Computed values

Compound  Symmetry  System  Theory  Remark  Result  observed
8H-SiC  No. 186  Sn replacing Si (site 4 of 4), x_Sn = 12.5%  GFN1-xTB (tight binding)  -  calculated max. energy gap near EF 1.910 eV; calculated occupied-unoccupied gap 1.910 eV  undoped SiC (8H, P63mc): band gap 2.86 eV (indirect, exciton gap)
ordered Hf₀.₆Zr₀.₄Se₂  -  neutral Se-site vacancy (site 3 of 5) in a sheet, periodic cell with 30 atoms  DFT (PBEsol)  doubtful: the moment doesn't fit the electron count, so bands are partly filled on this k-mesh  calculated max. energy gap near EF 0.680 eV; calculated occupied-unoccupied gap 0.000 eV  -
Na₂ZnO₂  No. 14  -  r2SCAN+rVV10  -  calculated max. energy gap near EF 2.022 eV; calculated occupied-unoccupied gap 2.022 eV  -
wurtzite ZnS  No. 186  -  revM06  -  calculated max. energy gap near EF 5.069 eV; calculated occupied-unoccupied gap 5.069 eV  band gap 3.91 eV (2H, 2 K, gap at Gamma)
Sr2SnO4  P42/ncm  K substituting for Sr, 1 in 8  HSEsol  -  calculated max. energy gap near EF 3.978 eV; calculated occupied-unoccupied gap 0.032 eV; M_tot per cell 1 Bohr magnetons; largest on-site spin moment 0.359 Bohr magnetons  undoped Sr2SnO4 (Cmce): optical gap 4.6 eV (roughly, at an unstated temperature, by optical absorption)
Cs2TlVSe4  I-42m  -  HISS  -  calculated max. energy gap near EF 3.007 eV; calculated occupied-unoccupied gap 3.007 eV  -
Cd₃SSe₂  No. 156  P replacing Se (site 2 of 4), x_P = 8.33%  PBEsol+D3  doubtful: the moment doesn't fit the electron count, so bands are partly filled on this k-mesh  calculated max. energy gap near EF 0.413 eV; calculated occupied-unoccupied gap 0.000 eV  -
ordered Cd₀.₇₅Zn₀.₂₅S  No. 156  neutral Cd-site vacancy (site 1 of 6), periodic cell with 48 atoms  HSE06 hybrid DFT  doubtful: the moment doesn't fit the electron count, so bands are partly filled on this k-mesh  calculated max. energy gap near EF 1.787 eV; calculated occupied-unoccupied gap 0.000 eV; M_tot per cell 1 Bohr magnetons; largest on-site spin moment 0.136 Bohr magnetons  -
SiO₂  No. 1  Be replacing Si (site 2 of 4), substitution level 1/8  HSE06 hybrid DFT  -  calculated max. energy gap near EF 4.824 eV; calculated occupied-unoccupied gap 1.702 eV; M_tot per cell 2 Bohr magnetons; largest on-site spin moment 0.601 Bohr magnetons  undoped SiO2 (amorphous, fused silica): band gap 8.9 eV
Mg₃Cd₂Zn₂O₇  No. 8  -  mBJ  -  calculated max. energy gap near EF 2.373 eV; calculated occupied-unoccupied gap 2.373 eV  -
Pt2SSe3  -  sheet  HSE06 hybrid DFT  -  calculated max. energy gap near EF 2.023 eV; calculated occupied-unoccupied gap 2.023 eV  -
BiTeO₄  No. 9  neutral O-site vacancy (site 3 of 8), periodic cell with 24 atoms  HSE06 hybrid DFT  -  calculated max. energy gap near EF 3.153 eV; calculated occupied-unoccupied gap 3.153 eV  -
chalcopyrite CuAlTe₂  -  Rh replacing Al, substitution level 1/8  DFT (PBEsol)  -  calculated max. energy gap near EF 0.557 eV; calculated occupied-unoccupied gap 0.000 eV  undoped CuAlTe2 (I-42d): band gap 2.18 eV (single crystal, 80 K, absorption edge from transmission and reflection)
3R-CuGaO₂  -  S replacing O, x_S = 12.5%  DSH  -  calculated max. energy gap near EF 3.104 eV; calculated occupied-unoccupied gap 3.104 eV  undoped CuGaO2 (R-3m): band gap 2.55 eV (powder, optical absorption)
β′-MoO₃  -  Te replacing Mo (site 1 of 2), substitution level 1/8  DD-RSH-CAM  -  calculated max. energy gap near EF 3.543 eV; calculated occupied-unoccupied gap 3.543 eV  undoped MoO3 (α, orthorhombic): band gap 3.0 eV (bulk, approximate value)
zinc-blende CdTe  F-43m  S substituting for Te, 1 in 16  DD-r2SCANH  -  calculated max. energy gap near EF 1.608 eV; calculated occupied-unoccupied gap 1.608 eV  undoped CdTe (zinc blende, F-43m): band gap 1.5 eV